According to PBEsol, a (112̄0) thin film of YbKS₂ (~8 Å thick, outermost K replaced by Na) has a mean nearest-neighbour distance of 2.696 angstrom, a thickness between the outermost atoms of 5.984 angstrom and a separation between a replacement atom and the closest atom in the rest of the thin film of 2.865 angstrom.
At the TPSS level, an atomically thin sheet of Sn₂CaO₃ (space group Pnma) (2-layer) shows an electron affinity (EA) of 3.01 eV.
According to PBEsol, Ge substituting for In (Ge_In) (14-fold site) in In₃Y₂La (space group P4/mmm) (sublattice concentration 1/12) has a density of states N(E) averaged over approximately EF ± 0.4 eV of 0.686 states/eV per atom.
At the PET-MAD-S 1.6 (machine-learned potential) level, a (112̄0) slab of potassium hexafluorophosphate (KPF₆) (space group R3̄) (t_film = 3.7 Å) shows an E_surf of 0.14 J m⁻².
According to PBEsol, CoSrNa₂O₄ (space group I4̄) has a volume of 13.1 Å³/atom.
At the PBEsol level, Ag₆RbCsTe₂S₂ (space group Cm) shows a bulk modulus B of 12 GPa.
At the r²SCAN+SOC level, Au₄Si (space group I4̄2m) shows a computed Eg of 0.00 eV.
At the r²SCAN+rVV10 level, the (010) surface of LiP (space group P21/c) (4.9 Å film) shows an electron affinity (EA) of 4.06 eV.
At the r²SCAN level, Al substituting for In (Al_In) in monoclinic indium niobate (x_Al = 25%) shows a computed largest gap near EF of 3.781 eV and a computed gap between the highest occupied and lowest unoccupied levels of 3.781 eV.
According to DSH, SiO2 (space group P6322) has a computed largest gap near EF of 10.72 eV and a computed gap between the highest occupied and lowest unoccupied levels of 10.72 eV. When SiO2 (phase not stated) is measured, the band gap is 9.0 eV (indirect).
At the WC level, a (100) slab of SnSc₅Te₅ (space group C2/m) (t_film = 12.2 Å) shows a density of states N(E) averaged over approximately EF ± 0.2 eV of 0.404 states/eV per atom.
According to DSH, Bi substituting for Ge (Bi_Ge) in germanium difluoride (GeF₂) (space group P2₁2₁2₁) (sublattice concentration 1/8) has a computed gap between the highest occupied and lowest unoccupied levels of 3.297 eV, a total spin magnetic moment of the cell of 1 Bohr magnetons and a max. atomic spin moment ms of 0.281 Bohr magnetons.
At the r²SCAN level, Rh substituting for Co (site 1 of 2) in MgCo3O6 (space group C2/m) (1 in 9) shows an a-axis lattice constant of 4.904 angstrom, a lattice parameter b of 8.345 angstrom, a lattice parameter c of 5.084 angstrom, an average bond length at the dopant site (6 nearest neighbors) of 1.988 angstrom and a change in average atomic volume of 1.999 %.
According to r²SCAN-L, In₇ZrS₈ (space group P1) (mid pair) (remark: doubtful: it includes the strain energy of another functional's geometry) has a pair interaction energy (negative = attractive) of -0.810 eV.
According to PBEsol, NaLa2TlSe4 (space group P2/m) has a ΔEf of -1.54 eV atom⁻¹.
At the HSEsol level, a sheet of H4Al2Si2O9 (space group P1) (1 layer) shows a computed Eg (direct) of 5.896 eV.
At the HISS level, a (100) slab of LaSeCl (space group Pnma) (t_film = 7.5 Å) shows a computed Eg of 2.80 eV.
At the PET-OMat-S (machine-learned potential) level, Ga₂InCo₄Ru (space group I4/mmm) shows a modulus of rigidity (Hill average) of 60.71 GPa, an isotropic Young's modulus in the Voigt–Reuss–Hill (VRH) scheme of 161.8 GPa, a maximum zone-centre vibrational frequency of the computational cell of 275.7 cm-1, a Poisson's ratio from the Hill-averaged bulk and shear moduli of 0.332, a longitudinal sound speed in the polycrystalline material of 5.040 km s⁻¹ and a polycrystalline shear wave velocity of 2.526 km s⁻¹.
At the AM05 level, a neutral In self-interstitial (Inᵢ) in In₂ScNaCl₆ (space group R3) (30-atom cell, μi = μi(pure element)) (remark: doubtful: it includes the strain energy of another functional's geometry) shows a formation energy of 1.75 eV.
According to HSE06, Sc₂SiSe (space group Cmcm) has a density of states N(E) averaged over approximately EF ± 0.2 eV of 0.358 states/eV per atom.
At the PBEsol level, B substituting for Si (site 2 of 3) in Si7CGe6 (space group R3) (1 in 14) shows a substitutional energy of 1.10 eV.
At the HSE06 level, a (001) slab of rocksalt potassium bromide (space group Fm3̄m) (t_film = 19.7 Å) shows an electron affinity (EA) of 1.30 eV. In the lab, KBr (Fm-3m) shows an electron affinity of 0.9 eV (published photoelectric threshold minus luminescence-excitation gap).
At the PET-OMat-S (machine-learned potential) level, TiCuTlTe₃ (space group P2₁/m) shows a ΔEf of -0.48 eV atom⁻¹.
According to r²SCAN, a neutral Si-on-Ge antisite (Si_Ge) (site 2 of 3) in ordered Sn₀.₃₇₅Si₀.₁₂₅Ge₀.₅ (space group Amm2) (32-atom simulation cell) has a density of states N(E) averaged over approximately EF ± 0.4 eV of 0.070 states/eV per atom.
According to mBEEF, Ru2Rh3Pt4 (space group C2/m) (remark: doubtful: it includes the strain energy of another functional's geometry) has a ΔEf of -0.04 eV atom⁻¹.
According to r²SCAN+D4, Ga3Al2N2P3 (space group Cm) has a ΔEf of -0.61 eV atom⁻¹.
According to OFR2, a neutral Si vacancy in LuPd2Si2 (space group I4/mmm) (25-atom cell, from the pure elements) (remark: doubtful: it includes the strain energy of another functional's geometry) has a formation energy of 2.14 eV.
At the RS-DDH level, a neutral P-on-S antisite (P_S) in CaPS₃ (space group R3̄) (40-atom simulation cell) (remark: doubtful) shows a computed largest gap near EF of 1.954 eV.
At the LDA level, Br substituting for S (Br_S) in sulphotsumoite (Bi₃Te₂S) (sublattice concentration 1/6) shows a substitutional energy of -0.32 eV.
At the HSE06 level, ordered AlP₀.₂₅As₀.₇₅ (space group P3m1) shows an electron effective mass m* of 0.34 m_0.
According to rVV10, ordered ZnTe₀.₇₅Se₀.₂₅ (space group R3̄m) has a C33 of 29.25 GPa, a C44 of 7.26 GPa, a maximum zone-centre vibrational frequency of the computational cell of 191.2 cm-1, a ZnTe–ZnSe mixing energy (R3̄m endmembers as reference) of 7.230 meV per atom and a Poisson's ratio from the Hill-averaged bulk and shear moduli of 0.276.
At the HSE06 level, a neutral vacancy on the P sublattice (V_P) (site 1 of 5) in Al₃In₃P₅Sb (space group Cm) (36-atom simulation cell) (remark: doubtful) shows a computed largest gap near EF of 0.709 eV, a total spin magnetic moment of the cell of 0.500 Bohr magnetons and a max. atomic spin moment ms of 0.065 Bohr magnetons.